rhombohedral NaScTe2 [R3m] was studied in TASK, where its theoretical band gap equals 1.7 eV. When NaScTe2 (R-3m) is measured, the band gap is 1.2 eV (powder, optical absorption).
Within optB86b-vdW, orthorhombic Cs3InP2 [Ibam] (remark: doubtful: it includes the strain energy of another functional's geometry) is found to have a formation energy of -0.4 eV per atom.
Within HSE06, orthorhombic Mg2Se3Sr [Immm] (at the lattice parameters of CaMg2Se3) is found to have a theoretical smallest direct gap of 2.991 eV.
Within HSE06, rhombohedral Cd2S2Se3Zn3 [R3m] (ε_biax = +2% in the (11-20) plane, all other strains zero) is found to have a lowest optical phonon at the zone centre (negative if imaginary) of 32.89 cm⁻¹.
hexagonal C3Ca3Se [P-6m2] was studied in B3LYP, where its lowest optical phonon at the zone centre (negative if imaginary) equals 82.01 cm⁻¹.
Within vdW-DF2, monoclinic ordered Sn0.25Si0.125Ge0.625 [Cm] (remark: without LO-TO splitting) is found to have a highest zone-center phonon frequency of 311 cm⁻¹.
monoclinic CsGaSe2 [C2/c] (P = 1.5 GPa) was studied in GGA-PBEsol (remark: without LO-TO splitting), where its highest zone-center phonon frequency equals 289 cm⁻¹.
Within MACE-MPA-0+D3(BJ) (machine-learned potential), tetragonal O6PbSnTi2 [I4mm] is found to have a transverse speed of sound in a polycrystal of 2.305 km/s and an elastic Debye temperature of 316.0 K.
tetragonal Ga2N4ZnZr [I-4] was studied in HSE06, where its lowest optical phonon at the zone centre (negative if imaginary) equals 173.7 cm⁻¹.
rhombohedral ordered HgSe0.4Te0.6 [R3m] (+1.5% [1-100] uniaxial strain, lateral dimensions fixed) was studied in r²SCAN (remark: without LO-TO splitting), where its highest zone-center phonon frequency equals 163 cm⁻¹.
Within GGA-PBEsol, rhombohedral BiCd2Li2P [R3m] is found to have a lowest optical phonon at the zone centre (negative if imaginary) of 39.27 cm⁻¹.
MgZn3Te4 [P-43m] was studied in HSE06, where its formation energy equals -0.7 eV per atom.
Within LDA, Sc2SiAl [Pmma] is found to have a density of states within about 0.2 eV of the Fermi level of 0.800 states/eV per atom.
Within LDA, trigonal CaTe2Zn [P-31m] is found to have a volume of 26 Å³ per atom.
Within GGA-PBEsol, L21 AlCo2Nb (shear strain of +3% between the [001] and [110] directions) is found to have a density of states within about 0.2 eV of the Fermi level of 0.363 states/eV per atom, a mean Fermi velocity of 3.038 10⁵ m/s, a spin polarisation near the Fermi level of 49.06 %, a largest spin moment on one atom of 1.013 μB, an energy relative to the unstrained cell of 4.452 meV/atom and a shear stress of 3.699 GPa. In experiments on unstrained AlCo2Nb (Fm-3m), the ordered moment is 0.67 μB (for Co).
Within r²SCAN, orthorhombic AuIr2Zn4 [Cmmm] is found to have a lattice constant a of 5.912 Å, a lattice constant b of 8.575 Å, a lattice constant c of 4.233 Å, a density of 13.04 g/cm³ and a mean distance to the nearest neighbour of 2.562 Å.
CaNiN [P42/mmc] was studied in GGA-PBEsol, where its density of states within about 0.2 eV of the Fermi level equals 0.457 states/eV per atom, its Drude plasma energy (mean over directions) equals 3.994 eV, its Drude plasma energy (in the basal plane) equals 4.846 eV, its resistivity times mean free path, ρλ (mean over directions) equals 14.00 10⁻¹⁶ Ω m² and its resistivity times mean free path, ρλ (in the basal plane) equals 9.505 10⁻¹⁶ Ω m².
RbK3Na4S4 [I4mm] was studied in r²SCAN, where its volume equals 26 Å³ per atom.
Within GGA-PBEsol, trigonal AsBaSb [P3m1] is found to have a theoretical band gap of 0.0 eV.
Within BEEF-vdW, SnGe5N8 [F-43m] is found to have a bulk modulus of 190 GPa.
tetragonal C4Ca3Fe4La [I4mm] was studied in GGA-PBEsol, where its formation energy equals -0.2 eV per atom.
Ta7Ir [I4/mmm] was studied in GGA-PBEsol, where its formation energy equals -0.2 eV per atom.
rhombohedral La2LiNbO6 [R3] was studied in r²SCAN (remark: doubtful), where its theoretical band gap equals 4.0 eV.
monoclinic AlInRb2S4 [P2/m] was studied in optPBE-vdW, where its formation energy equals -1.2 eV per atom.